Computed values

manganite (HMnO2) by r²SCAN -> lattice constant a 5.286 Å, lattice constant b 5.271 Å, lattice constant c 5.327 Å; vs expt.: a = 5.3, b = 5.278, c = 5.307 Å (on the paper's own axes)
3R-GaSe, substitutional Bi impurity at the Se site (BiSe) (site 2 of 2), 1/14 substitution by r2SCAN+D3(BJ) -> lattice constant a 3.806 Å, lattice constant c 23.70 Å, mean distance from the doped site to its 3 nearest neighbours 2.657 Å, change in volume per atom 1.333 %